DFT results

tetragonal Co₂B (I4/mcm), +3% biaxial strain in the (001) plane
functional: PET-OMat-S (machine-learned potential)
volume: 8.9 Å³/atom
experiment: unstrained Co2B (I4/mcm): volume = 8.85 Å³/atom (diffraction)

orthorhombic TiZrN₂Br₂ (Pmm2)
functional: DFT (LDA)
volume: 18.5 Å³/atom

orthorhombic PdCoSbAs (Pmm2), +1.2% biaxial strain in the (001) plane
functional: DFT (r2SCAN)
volume: 17.2 Å³/atom

Ni4Zn3Si3 (Pm)
functional: DFT (LDA)
volume: 12.2 Å³/atom

monoclinic ordered W₀.₂₅Mo₀.₇₅O₃ (Pm)
functional: rVV10
volume: 12.9 Å³/atom

cubic Al₄CuMgO₈ (F4̄3m), -2% uniaxial strain along [001]
functional: MACE-MPA-0 (machine-learned potential)
volume: 9.7 Å³/atom

Ga3AlO6 (R3)
functional: DFT (LDA)
volume: 9.2 Å³/atom

tetragonal CrZrHfN₃ (I4mm)
functional: DFT (PBEsol)
volume: 10.8 Å³/atom